Simulation summary

r²SCAN+SOC predicts that Zr3IrRh2Zn3 in P31m has a DOS within ~0.4 eV of EF of 0.683 states/eV per atom.

N12 gives the Ta5Mo(010) surface in Cmmm (13.8 Å film) a DOS within ~0.2 eV of EF of 1.226 states/eV per atom.

r²SCAN gives a neutral sulfur vacancy (V_{S}) in a sheet of ordered GaTe0.5S0.5 (32-atom cell) an electron affinity of 4.57 eV.

PBEsol gives rhodium incorporated on the iridium sublattice (Rh_{Ir}) in Ca4IrO6 in R-3c (1 in 4) an energy of substitution of -0.34 eV.

r²SCAN+SOC predicts that the Cd4HgSeTe4(010) surface in Imm2 (11.4 Å film) (remark: doubtful: it includes the strain energy of another functional's geometry) has a surface energy per unit area of 0.29 J/m^2.

HSE06 gives Sc3RuGa2Al3 in P31m a DOS within ~0.4 eV of EF of 0.407 states/eV per atom.

PBEsol predicts that cesium incorporated on the barium sublattice (Cs_{Ba}) (site 1 of 3) in Ba5Ta4O15 in P-3m1 (1 in 5) has a computed largest gap near EF of 3.033 eV and a computed HOMO-LUMO energy gap ΔEHL of 0.000 eV. Experimentally, undoped Ba5Ta4O15 (P-3m1) has a band gap of 3.98 eV (powder, UV-vis diffuse reflectance).

PBEsol predicts that a neutral tantalum-on-silicon antisite (Ta_{Si}) in TaSiC2 in R3m (28-atom cell) has a DOS within ~0.4 eV of EF of 0.346 states/eV per atom.

MS1 gives a neutral platinum vacancy (V_{Pt}) (site 1 of 3) in TiPt3Si6 in P3m1 (30-atom cell) a DOS within ~0.4 eV of EF of 0.369 states/eV per atom.

EAM (force field) predicts that Co2Ni2Cu3 in R-3m has a G_VRH of 64.56 GPa, an isotropic Young's modulus in the Voigt–Reuss–Hill (VRH) scheme of 169.2 GPa, an elastic stiffness coefficient c11 of 267.8 GPa, an elastic stiffness coefficient c12 of 108.7 GPa, an elastic stiffness coefficient c13 of 81.12 GPa and an elastic stiffness coefficient c33 of 265.3 GPa.

r²SCAN gives the Pt5Ni(10-10) surface in P-62m (12.2 Å film) a computed E_gap of 0.00 eV.

LDA predicts that a neutral As-on-Be antisite in SrBeAsH in P4/nmm (32-atom cell, from the pure elements) (remark: doubtful: it includes the strain energy of another functional's geometry) has a defect formation energy of 2.63 eV.

r²SCAN predicts that the orthorhombic LaTiO3(100) surface in Pnma (11.2 Å film) has a vacuum work function of 2.74 eV.

r²SCAN predicts that a neutral Sn interstitial in SnGe2SiSe8 in P-4 (48-atom cell, from the pure elements) has a defect formation energy of 0.89 eV.

r²SCAN+SOC gives the (110) surface of CaAuBi in F-43m (9.7 Å film) a surface energy per unit area of 0.69 J/m^2.

r²SCAN+rVV10 gives the Fe5CoNi4(101) surface in P4/m (8.9 Å film) a DOS within ~0.2 eV of EF of 0.706 states/eV per atom, a spin polarization near EF of -59.11 % and a largest single-site spin moment (m_max) of 3.215 Bohr magnetons.

HSE06 gives a neutral aluminum-on-scandium antisite (Al_{Sc}) (site 1 of 2) in Sc3In2AlN6 in P-3m1 (36-atom cell) a computed largest gap near EF of 2.849 eV and a computed HOMO-LUMO energy gap ΔEHL of 2.849 eV.

r²SCAN+SOC gives a neutral germanium vacancy (V_{Ge}) (9-fold site) in TiTaGe in P31m (27-atom cell, from the pure elements) (remark: doubtful: it includes the strain energy of another functional's geometry) a defect formation energy of 3.02 eV.

SCAN+rVV10 gives sulfur incorporated on the phosphorus sublattice (S_{P}) in Ca5SbP2 in Fmmm (1 in 8) (remark: doubtful: it includes the strain energy of another functional's geometry) an energy of substitution of -1.35 eV.

PBEsol predicts that the Mn3Ru2CoAs3(010) surface in Amm2 (22.0 Å film) has a surface energy per unit area of 1.90 J/m^2.

r²SCAN gives the (010) surface of CoNiB in Fdd2 (4.6 Å film) a computed E_gap of 0.00 eV.

rVV10 gives In4SSe2Te3 in Cm a lattice parameter along the a axis of 7.367 Å, a b of 4.144 Å and a unit-cell edge length c of 19.80 Å.

r²SCAN gives DyIr2Si2 in I4/mmm a computed E_gap of 0.00 eV.

HSE06 predicts that the KMgSbCl6(11-20) surface in P312 (10.0 Å film) has an average distance from each atom to its closest neighbor of 2.508 Å, a film thickness measured between the outermost atomic centers of 9.993 Å and a shortest interatomic distance of 2.290 Å.

rVV10 predicts that Hf3S3Se2Te in R3 has an elastic stiffness coefficient c13 of 10.43 GPa, an elastic stiffness coefficient c33 of 38.60 GPa, an elastic stiffness coefficient c44 of 9.47 GPa and a νH of 0.238.

HSE06+D3(BJ) predicts that an atomically thin sheet of NbSe2IBr in P-1 (2 layers) has a computed E_gap of 1.90 eV.

PBEsol predicts that a neutral hydrogen interstitial defect (H_{i}) in LaZnSi in I4_1md (30-atom cell, from the pure elements) has a defect formation energy of -0.86 eV.

r²SCAN gives the Cs5AuBr4(110) surface in I4/mmm (14.4 Å film) an ionisation energy of 4.84 eV.

HISS gives PrCo2B2 in I4/mmm a computed E_gap of 0.00 eV.

PET-MAD-S 1.6 (machine-learned potential) predicts that a neutral aluminum-on-silicon antisite (Al_{Si}) in ScAl2Si in I-4m2 (36-atom cell, from the pure elements) has a defect formation energy of 0.04 eV.

r²SCAN predicts that a thin (010)-oriented layer of FePd5 (about 11 Å thick, with Pt for the outermost Pd) has a magnetic moment of 0.88 Bohr magnetons per atom.

PBEsol gives manganese incorporated on the zinc sublattice (Mn_{Zn}) (site 1 of 2) in monoclinic ZnAs2 (1 in 8) an energy of substitution of 1.09 eV.